We ran HSE06 on PdCo2PtSn2 [P3m1] (on the lattice of PdCo2PtGe2) and found that its density of states within about 0.2 eV of the Fermi energy is 0.424 states/eV per atom.
When NaBaCdAs [P4/nmm] is calculated with r2SCAN, the density of states within about 0.2 eV of the Fermi energy is 0.484 states/eV per atom, the c<sub>11</sub> is 29.61 GPa, the c<sub>12</sub> is 30.22 GPa, the c<sub>13</sub> is 16.61 GPa, the c<sub>33</sub> is 31.06 GPa and the c<sub>44</sub> is 6.44 GPa.
When Ni1 Rh2 Ti3 [P-3m1] (constrained to the NiRh<sub>2</sub>Al<sub>3</sub> lattice) is calculated with PBEsol, the density of states within about 0.2 eV of the Fermi energy is 1.088 states/eV per atom.
When Au2 Ta5 V1 [P-4m2] is calculated with PBEsol, the density of states within about 0.2 eV of the Fermi energy is 1.222 states/eV per atom, the DOS spin polarization near E<sub>F</sub> is 13.03 % and the maximum site-projected spin moment is 0.944 μB.
When Pt2 Sc1 Zn2 [P4/mmm] (constrained to the LaPt<sub>2</sub>Zn<sub>2</sub> lattice) is calculated with optB88-vdW+U, the density of states within about 0.2 eV of the Fermi energy is 0.562 states/eV per atom.
When In2 Sn1 Te1 [Pmn2<sub>1</sub>] is calculated with r2SCAN, the density of states within about 0.2 eV of the Fermi energy is 0.063 states/eV per atom.
When SrRuO3 (Pnma) at ambient pressure is measured, the ordered moment is 1.4 μB (for Ru, neutron powder diffraction). We ran r2SCAN+rVV10 on tetragonal SrRuO<sub>3</sub> [I4/mcm] (under 4.5 GPa pressure) and found that its density of states within about 0.2 eV of the Fermi energy is 0.235 states/eV per atom, its DOS spin polarization near E<sub>F</sub> is -90.34 % and its maximum site-projected spin moment is 1.420 μB.
We ran LAK on SbGa2NAs2 [Imm2] and found that its density of states within about 0.2 eV of the Fermi energy is 0.283 states/eV per atom.
When Pt2 S2 Se4 Zr1 [P3m1] is calculated with rev-vdW-DF2, the density of states within about 0.2 eV of the Fermi energy is 0.150 states/eV per atom.
We ran PBEsol on Ni3 Ta2 [P4/nmm] (+0.5% (001) biaxial strain) and found that its density of states within about 0.2 eV of the Fermi energy is 0.497 states/eV per atom, its strain energy per atom is 0.735 meV atom⁻¹ and its mean in-plane normal stress in the tension-positive convention is 1.832 GPa.
We ran rev-vdW-DF2 on Mn1 Pd1 S3 Se1 [Cm] (constrained to the MnNiSeS<sub>3</sub> lattice) and found that its density of states within about 0.2 eV of the Fermi energy is 0.430 states/eV per atom, its DOS spin polarization near E<sub>F</sub> is -29.37 % and its maximum site-projected spin moment is 2.467 μB.
When Mo7 Ru1 [Im-3m] is calculated with HISS, the density of states within about 0.2 eV of the Fermi energy is 0.730 states/eV per atom, the Hill shear modulus is 130.1 GPa, the polycrystalline Young's modulus (Hill) is 341.8 GPa, the c<sub>11</sub> is 523.6 GPa, the c<sub>12</sub> is 196.4 GPa and the c<sub>44</sub> is 111.6 GPa.
When ordered HgSe<sub>0.4</sub>Te<sub>0.6</sub> [Immm] is calculated with r2SCAN, the density of states within about 0.2 eV of the Fermi energy is 0.527 states/eV per atom.
When Mo5 Ta1 W4 [P4/mmm] is calculated with MS-PBEl (remark: doubtful: the k-mesh, or the interpolation on it, may be too coarse), the density of states within about 0.2 eV of the Fermi energy is 0.595 states/eV per atom.
We ran HSE06 on Al2 Ca3 In4 [C2/m] and found that its density of states within about 0.2 eV of the Fermi energy is 0.317 states/eV per atom.
When As2 Mg1 Sn1 [Cm] is calculated with HSE06, the density of states within about 0.2 eV of the Fermi energy is 0.029 states/eV per atom.
We ran LAK on Mo1 Ti4 [R-3m] and found that its density of states within about 0.2 eV of the Fermi energy is 0.914 states/eV per atom.
When ZrTi2PdSi4 [Pm] (+2.4% biaxial strain in the (010) plane) is calculated with LAK, the density of states within about 0.2 eV of the Fermi energy is 0.415 states/eV per atom.
We ran v2-sregTM on Ti5W4Al [P4/mmm] and found that its density of states within about 0.2 eV of the Fermi energy is 1.224 states/eV per atom.
We ran r2SCAN+rVV10 on Co3 Ge1 [P6<sub>3</sub>/mmc] and found that its density of states within about 0.2 eV of the Fermi energy is 0.914 states/eV per atom, its DOS spin polarization near E<sub>F</sub> is -52.98 % and its maximum site-projected spin moment is 1.512 μB.
We ran HSE06 on Co1 Hf1 In1 Ti1 [P4mm] (remark: doubtful) and found that its density of states within about 0.2 eV of the Fermi energy is 0.334 states/eV per atom, its DOS spin polarization near E<sub>F</sub> is 36.01 % and its maximum site-projected spin moment is 1.646 μB.
When Co1 Ge2 La1 [Cmcm] is calculated with MS2, the density of states within about 0.2 eV of the Fermi energy is 0.529 states/eV per atom.
When Fe7 Pd1 [Pmmm] is calculated with v2-sregTM, the density of states within about 0.2 eV of the Fermi energy is 0.715 states/eV per atom, the DOS spin polarization near E<sub>F</sub> is -37.78 % and the maximum site-projected spin moment is 2.860 μB.
When Al1 Mo6 Si1 [P4/mmm] (constrained to the Fe<sub>6</sub>AlSi lattice) is calculated with r2SCAN-L, the density of states within about 0.2 eV of the Fermi energy is 0.653 states/eV per atom.
We ran rVV10 on Co4 Fe1 Pd1 [P6/mmm] and found that its density of states within about 0.2 eV of the Fermi energy is 0.864 states/eV per atom, its DOS spin polarization near E<sub>F</sub> is -68.09 %, its Hill shear modulus is 67.21 GPa, its polycrystalline Young's modulus (Hill) is 179.9 GPa, its c<sub>11</sub> is 322.0 GPa and its c<sub>12</sub> is 135.1 GPa.
When In1 Mg2 Ru1 [P6<sub>3</sub>/mmc] is calculated with LDA, the density of states within about 0.2 eV of the Fermi energy is 0.526 states/eV per atom.
When Ir3 Sc4 [R-3m] (-0.5% [11-20] uniaxial strain) is calculated with r2SCAN+D3(BJ)-ATM, the density of states within about 0.2 eV of the Fermi energy is 0.577 states/eV per atom.
We ran LDA on TiSiC2 [Pmm2] and found that its density of states within about 0.2 eV of the Fermi energy is 0.414 states/eV per atom.
When Al2 Cu1 Ni3 [P3m1] is calculated with LDA, the density of states within about 0.2 eV of the Fermi energy is 0.673 states/eV per atom.
We ran LDA on cubic BaNbO<sub>3</sub> (-2% (110) biaxial strain) and found that its density of states within about 0.2 eV of the Fermi energy is 0.239 states/eV per atom.
When La2Ir5PtCd [Cm] (at 5 GPa) is calculated with BEEF-vdW, the density of states within about 0.2 eV of the Fermi energy is 0.915 states/eV per atom.
When Gd3S2F4 [I4/mmm] (-3% uniaxial strain along [001]) is calculated with PBEsol (remark: doubtful: the average over energy may be far from the value at the Fermi level itself, and can even change the other way), the density of states within about 0.2 eV of the Fermi energy is 2.531 states/eV per atom.